Simulation summary

At the r2SCAN meta-GGA level, HfTi2Cr3Ge3 (space group Amm2) shows a volume of 15.6 Å³ per atom. At the r2SCAN meta-GGA level, CaZnN (space group P4/nmm) shows a volume of 15.6 Å³ per atom. At the r2SCAN meta-GGA level, Cs2LiLaBi2 (space group P3m1) shows a volume of 51.3 Å³ per atom. At the r2SCAN meta-GGA level, RbSc2F7 (space group Cmmm) shows a volume of 14.3 Å³ per atom. At the r2SCAN meta-GGA level, Y2Co3In (space group P63/mmc) shows a volume of 18.0 Å³ per atom. According to r2SCAN+rVV10, LiAs4O6Cl (space group R-3m) has a volume of 17.3 Å³ per atom. When PbS (Fm-3m) is measured, the volume is 25.91 Å³/atom (150 K, diffraction). According to r2SCAN+rVV10, PbS (space group Pnma) has a volume of 26.2 Å³ per atom. At the r2SCAN meta-GGA level, FePdF5 (space group Pnna) shows a volume of 12.7 Å³ per atom.